Compound; Space group; System; Functional; Remark; Result; experiment
C54-titanium disilicide (100); -; 4.8-Å-thick slab; LDA; doubtful: it includes the strain energy of another functional's geometry; surface formation energy 2.29 J/m2; -
ordered PtGe0.5Si0.5 (100); Pmn21, No. 31; 7.3-Å-thick slab; LDA; -; work function φ 5.07 eV; -
NiPtFe2; C2/m, No. 12; -; PET-OMat-S (machine-learned potential); -; B0 167 GPa; -
NbSiAs (100); P4/nmm, No. 129; 5.2-Å-thick slab; r2SCAN; -; average DOS within approximately ±0.2 eV of the Fermi level 0.682 states/eV per atom; -
Mo5W2; -; (0001) film, ~13 Å thick ({111} of the parent cubic lattice), outermost Mo replaced by Ta; PBE; -; average DOS within approximately ±0.2 eV of the Fermi level 0.789 states/eV per atom; -
ordered AlP0.25As0.75; I-42m, No. 121; -; GFN1-xTB (tight binding); -; average volume per atom 21.5 Å^3/atom; -
anti-CdCl2-type dicesium oxide (11-20); R-3m, No. 166; 10.3-Å-thick slab; BLYP; -; conduction band minimum below the vacuum level 0.49 eV; Cs2O (R-3m): electron affinity 0.6 eV
ilmenite-type lithium metaarsenate; -; O-site N, 1 in every 24 substituted; PBE+D4; -; "net spin magnetic moment per cell 1 μB; max. atomic spin moment ms 0.887 μB"; -
ZrCoH3 (zirconium cobalt trihydride); Cmcm, No. 63; (010) facet, 5.1-Å-thick slab; PET-OMat-S (machine-learned potential); -; surface formation energy 1.77 J/m2; -
Lu2Si3N4O3 (100); P-421m, No. 113; 7.6-Å-thick slab; r2SCAN; -; valence band maximum below the vacuum level 4.63 eV; -
LaNbO4; I41/a; (001) surface, 11.5 Å film; optB88-vdW; doubtful: it includes the strain energy of another functional's geometry; surface formation energy 0.95 J/m2; -
ordered Sb2Se1.5Te1.5; -; Te-site Bi (site 2 of 3) in a sheet, 8.33% Bi substitution; PBE; doubtful; work function φ 4.86 eV; -
CoMo2; I4/mcm, No. 140; -; EAM (force field); -; average volume per atom 14.3 Å^3/atom; -
Ga4Pt (110); Ccce, No. 68; 5.0-Å-thick slab; PBEsol; -; work function φ 4.39 eV; -
CrBr3; R-3; sheet, 1 layer; HSE06; -; conduction band minimum below the vacuum level 4.50 eV; -
SnPbSSe (11-20); R3m, No. 160; 6.4-Å-thick slab; r2SCAN+rVV10; -; valence band maximum below the vacuum level 4.50 eV; -
ZnCdNCl; R3m, No. 160; -; PBEsol; -; average volume per atom 17.8 Å^3/atom; -
WNbSe3Te; P3m1, No. 156; Nb-site Ti, 1 in every 4 substituted; rev-vdW-DF2; doubtful: it includes the strain energy of another functional's geometry; substitution energy -0.51 eV; -
Ta3Hf (010); Cmmm, No. 65; 11.8-Å-thick slab; PBEsol; -; "average nearest-neighbor distance ⟨dNN⟩ 2.818 Å; geometric slab thickness excluding atomic radii 10.16 Å; shortest nearest-neighbor distance 2.740 Å"; -
Ba2SrCa3Hg4; Pm; -; PBEsol; -; average volume per atom 34.2 Å^3/atom; -
InSbSeTe2; R3m, No. 160; sheet, 1-layer; revPBE+D3(BJ); doubtful; valence band maximum below the vacuum level 5.34 eV; -
Zn2Li2AsP; P-4m2, No. 115; -; HSEsol; doubtful: it includes the strain energy of another functional's geometry; energy of mixing ΔE_mix (reference states: LiZnP and LiZnAs, both in space group F-43m) 3.499 meV atom⁻¹; -
Fe2BaS4; I4/m, No. 87; -; PBE; -; theoretical E_gap 0.00 eV; -
Ta2NbC3; P-3m1; -; PBE; -; average DOS within approximately ±0.4 eV of the Fermi level 0.317 states/eV per atom; -
hcp Ir; P63/mmc; (11-20) surface, 5.5 Å film; MEAM (force field); -; surface formation energy 2.98 J/m2; -
InGaAlP3; P3m1; -; PBE; -; "lattice parameter along the a axis 3.997 Å; c lattice constant 19.63 Å"; -
V2HfTa2C5; Imm2; -; PBEsol; doubtful: it includes the strain energy of another functional's geometry; ΔEf -0.61 eV atom⁻¹; -
A7 elemental phosphorus; R-3m, No. 166; -; LDA; doubtful: differences from other cells or methods may come from unequal k-meshes, smearings or other settings; "Voigt–Reuss–Hill shear modulus 74.80 GPa; Hill-averaged Young's modulus 165.1 GPa; elastic tensor component C11 201.9 GPa; elastic tensor component C12 54.97 GPa; elastic tensor component C13 17.77 GPa; elastic tensor component C33 95.26 GPa"; P (white, I-43m): shear modulus 1.77 GPa, Young's modulus 4.61 GPa
ordered W0.5Mo0.5S2; Pm, No. 6; -; PBE+D3(BJ); -; theoretical lowest direct band-gap energy E_dir 1.593 eV; W0.5Mo0.5S2 (alloy, P63/mmc): smallest direct gap 1.92 eV (80 K, reflectance)
Ta2YLaO8; P2, No. 3; neutral Ta self-interstitial, relative to the pure elements, supercell of 24 atoms; revTPSS; doubtful: it includes the strain energy of another functional's geometry; defect formation energy 4.64 eV; -
AlBNP; P3m1, No. 156; neutral B-on-P antisite defect, biaxial ε∥ = -1%, (0001) plane in the ordered lattice's basis, cell size 36 atoms; PBE; -; "average displacement of first-nearest-neighbor atoms away from the defect site -0.103 Å; maximum atomic displacement in the host lattice 0.255 Å"; -
β1-ZnNi; -; -; LDA; doubtful: it includes the strain energy of another functional's geometry; ΔEf -0.28 eV atom⁻¹; -